S2Ta (R-3m, rhombohedral), at 6 GPa by r2SCAN → DOS near EF (about ±0.2 eV) 0.457 states/eV per atom, mean Fermi speed 5.765 10⁵ m/s
rock-salt TaC (Fm-3m) by rev-vdW-DF2 → DOS near EF (about ±0.2 eV) 0.303 states/eV per atom, mean Fermi speed 9.886 10⁵ m/s
GdNSc2Zn (P4/mmm, tetragonal), at 5 GPa by HSE06 → DOS near EF (about ±0.2 eV) 0.442 states/eV per atom, spin polarisation in the vicinity of the Fermi level -31.52 %, largest atomic spin magnetic moment 7.027 μB
Hf4C3O (Cmmm) by HSE06 → DOS near EF (about ±0.2 eV) 0.182 states/eV per atom
Nb3Sb2 (R-3m, rhombohedral), at 4 GPa by r2SCAN → DOS near EF (about ±0.2 eV) 0.658 states/eV per atom
AlCaCu2 (R-3m, rhombohedral), on the lattice of BaCu2Al by optB88-vdW+U → DOS near EF (about ±0.2 eV) 0.509 states/eV per atom, mean Fermi speed 6.996 10⁵ m/s
GeIn4Sc5 (P4/mmm, tetragonal), +3% biaxial strain in the (110) plane by PBEsol → DOS near EF (about ±0.2 eV) 1.135 states/eV per atom, energy difference ΔE with respect to the unstrained lattice 13.99 meV atom⁻¹, avg. in-plane stress (+ = tension) 3.540 GPa
Cd2SbZr (I-4m2, tetragonal), on the lattice of ZrZn2Sb by HSE06 → DOS near EF (about ±0.2 eV) 0.289 states/eV per atom, mean Fermi speed 6.176 10⁵ m/s
CaAg2PbSSe3 (P1), at 2 GPa by HSE06 → DOS near EF (about ±0.2 eV) 0.335 states/eV per atom
Fe4RuTi5 (P4/mmm, tetragonal), +2.4% uniaxial strain along [110], other dimensions held by LDA → DOS near EF (about ±0.2 eV) 0.388 states/eV per atom
CoTe4Ti2 (C2/m, monoclinic) by r2SCAN → DOS near EF (about ±0.2 eV) 0.744 states/eV per atom, polycrystalline shear modulus in the Voigt-Reuss-Hill approximation 44.32 GPa, Hill Young's modulus EH 109.8 GPa, Poisson's ratio (Voigt–Reuss–Hill average) 0.239, polycrystalline longitudinal sound velocity 4.287 km/s, vt (polycrystal) 2.510 km/s
BaSr2Ca3 (P4/mmm), +2% biaxial strain in the (100) plane by AM05 → DOS near EF (about ±0.2 eV) 1.581 states/eV per atom
CoMn3Pd2 (P4/mmm, tetragonal) by LDA → DOS near EF (about ±0.2 eV) 0.762 states/eV per atom, spin polarisation in the vicinity of the Fermi level 14.82 %, largest atomic spin magnetic moment 3.655 μB
Al2Cu3Hf2Rh (P3m1, trigonal) by r2SCAN+SOC → DOS near EF (about ±0.2 eV) 0.453 states/eV per atom
Ag3La4Pd (Pmm2, orthorhombic) by r2SCAN → DOS near EF (about ±0.2 eV) 0.895 states/eV per atom
MnSn2 (I4/mcm, tetragonal), +2.4% uniaxial strain along [001] by v2-sregTM → DOS near EF (about ±0.2 eV) 0.512 states/eV per atom, spin polarisation in the vicinity of the Fermi level -25.32 %, largest atomic spin magnetic moment 2.430 μB; vs expt.: unstrained MnSn2 (CuAl2 (C16) type, I4/mcm): ordered moment 2.36 μB (for Mn, 77 K, neutron diffraction)
Mo2Ni (I4/mcm), +0.8% biaxial strain in the (001) plane by LDA → DOS near EF (about ±0.2 eV) 1.067 states/eV per atom
Al2AsGaInN3 (Pm, monoclinic) by r2SCAN+D3(BJ) → DOS near EF (about ±0.2 eV) 0.043 states/eV per atom
Ag4AlSc5 (P4/mmm, tetragonal), -0.75% biaxial strain in the (100) plane by HSE06 → DOS near EF (about ±0.2 eV) 0.534 states/eV per atom, energy difference ΔE with respect to the unstrained lattice 0.712 meV atom⁻¹, avg. in-plane stress (+ = tension) -0.608 GPa
ordered Hf0.8Ti0.2C (R-3m, rhombohedral) by LDA → DOS near EF (about ±0.2 eV) 0.153 states/eV per atom
F6PtRu (P312, trigonal) by PBEsol → DOS near EF (about ±0.2 eV) 0.544 states/eV per atom, largest atomic spin magnetic moment 0.498 μB
Gd3InO (Pm-3m, cubic) by BEEF-vdW → DOS near EF (about ±0.2 eV) 1.796 states/eV per atom, spin polarisation in the vicinity of the Fermi level -64.85 %, largest atomic spin magnetic moment 6.789 μB
S4Sn3Te2 (P3m1, trigonal), on the lattice of Mo3S4Te2 by LDA → DOS near EF (about ±0.2 eV) 0.359 states/eV per atom
WC-type BRu, +1.6% uniaxial strain along [11-20], other dimensions held by AM05 → DOS near EF (about ±0.2 eV) 0.301 states/eV per atom, mean Fermi speed 6.227 10⁵ m/s
NiAs-type AlAs (P63/mmc, hexagonal), +1% uniaxial strain along [0001] by OFR2 → DOS near EF (about ±0.2 eV) 0.207 states/eV per atom, mean Fermi speed 6.257 10⁵ m/s, energy difference ΔE with respect to the unstrained lattice 0.456 meV atom⁻¹, stress along the uniaxial loading direction (positive for tension) 0.882 GPa
KSmSe2 (R-3m), -2% uniaxial strain along [11-20] by PBEsol → DOS near EF (about ±0.2 eV) 2.179 states/eV per atom, mean Fermi speed 0.538 10⁵ m/s, spin polarisation in the vicinity of the Fermi level 99.96 %, largest atomic spin magnetic moment 5.199 μB, energy difference ΔE with respect to the unstrained lattice 1.457 meV atom⁻¹, stress along the uniaxial loading direction (positive for tension) -0.851 GPa
Ag3Co3Mo2 (Amm2, orthorhombic), on the lattice of Mo2Ru3Co3 by PBEsol → DOS near EF (about ±0.2 eV) 1.075 states/eV per atom
CoNi (R-3m, rhombohedral), at 9 GPa by PBEsol → DOS near EF (about ±0.2 eV) 1.024 states/eV per atom, mean Fermi speed 3.575 10⁵ m/s, spin polarisation in the vicinity of the Fermi level -70.07 %, largest atomic spin magnetic moment 1.587 μB; vs expt.: CoNi (alloy, Fm-3m) at ambient pressure: ordered moment 1.8 μB (for Co, neutron diffuse scattering)
L12 Pt3Ti, -3% uniaxial strain along [110] by HSE06 (remark: doubtful) → DOS near EF (about ±0.2 eV) 0.228 states/eV per atom
PtTe4Ti (P2/m, monoclinic), at 1.5 GPa by LDA → DOS near EF (about ±0.2 eV) 0.647 states/eV per atom
Mo3Ta (Immm, orthorhombic), -1% uniaxial strain along [001] by r2SCAN → DOS near EF (about ±0.2 eV) 0.434 states/eV per atom, mean Fermi speed 7.764 10⁵ m/s, energy difference ΔE with respect to the unstrained lattice 1.487 meV atom⁻¹, stress along the uniaxial loading direction (positive for tension) -2.871 GPa
NbSe2Te2Zr (P3m1, trigonal) by rVV10 → DOS near EF (about ±0.2 eV) 0.615 states/eV per atom